monoclinic HfSe3 (No. 11), point defect Ce_Hf, site fraction 1/8 by TM → calculated largest gap near EF 0.627 eV, calculated energy gap between occupied and unoccupied states 0.627 eV [experimental value: undoped HfSe3 (ZrSe3 type, P21/m): optical gap 1.02 eV (diffuse reflectance spectroscopy)]
La2Sn2O7 (Fd-3m), Ti substituting for La, 1 in 8 by DFT-HSE06 → calculated largest gap near EF 2.312 eV, calculated energy gap between occupied and unoccupied states 2.053 eV, net magnetic moment of the simulation cell (spin only) 1 μ_B, largest on-site spin moment 0.752 μ_B [experimental value: undoped La2Sn2O7 (pyrochlore, Fd-3m): band gap 4.5 eV]
In2Ge2O7 (Fd-3m), Re substituting for Ge, 1 in 8 by r2SCAN+D3(BJ)-ATM → calculated largest gap near EF 0.945 eV, calculated energy gap between occupied and unoccupied states 0.178 eV [experimental value: undoped In2Ge2O7 (C2/m): band gap 4.43 eV]
monoclinic SrGeN2 (No. 14) by DFT-HSE06 → calculated largest gap near EF 3.950 eV, calculated energy gap between occupied and unoccupied states 3.950 eV
alpha-KB3H8, point defect Al_B (4-fold site), site fraction 1/12 by DFT-HSE06 → calculated largest gap near EF 7.034 eV, calculated energy gap between occupied and unoccupied states 7.034 eV
layered hexagonal MoMgN2, point defect Pb_Mo, site fraction 1/8 by DD-r2SCANH → calculated largest gap near EF 0.493 eV, calculated energy gap between occupied and unoccupied states 0.000 eV
monoclinic Y2Mg3Si3N8 (No. 6), neutral point defect V_Si (site 2 of 2), 32-atom host supercell by DFT-PBEsol → calculated largest gap near EF 1.273 eV, calculated energy gap between occupied and unoccupied states 0.000 eV
orthorhombic HfP2S6 (No. 43) by RS-DDH → calculated largest gap near EF 3.858 eV, calculated energy gap between occupied and unoccupied states 3.858 eV
wolframite-type TaScO4 (No. 13), point defect Y_Sc, site fraction 1/4 by DFT-HSE06 → calculated largest gap near EF 5.820 eV, calculated energy gap between occupied and unoccupied states 5.820 eV
Sc2InAl5N8 (Pm) by DD-PBE0 → calculated largest gap near EF 4.415 eV, calculated energy gap between occupied and unoccupied states 4.415 eV
tetragonal ZnCd6S7 (No. 119), neutral point defect V_S (site 3 of 4), 28-atom host supercell by DFT-HSE06 → calculated largest gap near EF 1.673 eV, calculated energy gap between occupied and unoccupied states 1.673 eV
cubic AlN (No. 225) by DD-r2SCANH → calculated largest gap near EF 7.104 eV, calculated energy gap between occupied and unoccupied states 7.104 eV [experimental value: AlN (wurtzite, P63mc): band gap 6.2 eV (300 K, direct)]
monoclinic ordered AlSCl0.5Br0.5 (No. 8), point defect Te_S (site 2 of 2), site fraction 1/12 by HSE06+D3(BJ) → calculated largest gap near EF 4.221 eV, calculated energy gap between occupied and unoccupied states 4.221 eV
hexagonal LiO, point defect Bi_Li (site 2 of 2), site fraction 1/16 by DFT-PBEsol (remark: doubtful: the moment doesn't fit the electron count, so bands are partly filled on this k-mesh) → calculated largest gap near EF 1.191 eV, calculated energy gap between occupied and unoccupied states 0.000 eV [experimental value: undoped LiO (P63/mmc): optical gap 3.0 eV (powder, 295 K, UV/Vis diffuse reflectance)]
Ba2ZrGeO6 (Fm-3m) by DFT-r2SCAN → calculated largest gap near EF 4.487 eV, calculated energy gap between occupied and unoccupied states 4.487 eV
orthorhombic ordered Ba0.25Sr0.75S (No. 65), point defect Te_S (next to 1 Ba and 5 Sr), site fraction 1/16 by PBE0-1/3 → calculated largest gap near EF 4.351 eV, calculated energy gap between occupied and unoccupied states 4.351 eV
alpha-Y2Si2O7 (P-1), neutral O vacancy (site 2 of 14), 44-atom cell by DFT-HSE06 → calculated largest gap near EF 4.022 eV, calculated energy gap between occupied and unoccupied states 4.022 eV
rhombohedral In2S3 (No. 167), point defect Nb_In, site fraction 1/12 by DFT-HSE06 (remark: doubtful: the moment doesn't fit the electron count, so bands are partly filled on this k-mesh) → calculated largest gap near EF 1.029 eV, calculated energy gap between occupied and unoccupied states 0.000 eV, net magnetic moment of the simulation cell (spin only) 0.500 μ_B, largest on-site spin moment 0.372 μ_B [experimental value: undoped In2S3 (I41/amd): band gap 2.12 eV (powder, optical characterisation)]
rhombohedral In2Mg3O6 (No. 160) by DFT-PBEsol → calculated largest gap near EF 1.415 eV, calculated energy gap between occupied and unoccupied states 1.415 eV
monoclinic NiScF5 (No. 15), neutral point defect Ni_Sc, 28-atom host supercell by r2SCAN+rVV10 (remark: not the ground state) → calculated largest gap near EF 2.283 eV, calculated energy gap between occupied and unoccupied states 0.000 eV
monoclinic ScK2SbTe4 (No. 10), neutral point defect V_Sb, 32-atom host supercell by DFT-HSE06 → calculated largest gap near EF 1.675 eV
tetragonal ordered Sn0.25Ge0.25Si0.5O2 (No. 81), neutral point defect V_O (next to 1 Si), 24-atom host supercell by TASK → calculated largest gap near EF 5.362 eV, calculated energy gap between occupied and unoccupied states 5.362 eV
monoclinic ordered Ba2AuAs0.5P0.5 (No. 10), point defect Te_P, site fraction 1/4 by AM05 → calculated largest gap near EF 0.781 eV, calculated energy gap between occupied and unoccupied states 0.000 eV
monoclinic LaBaF5 (No. 15) by DFT-HSE06 → calculated largest gap near EF 9.269 eV, calculated energy gap between occupied and unoccupied states 9.269 eV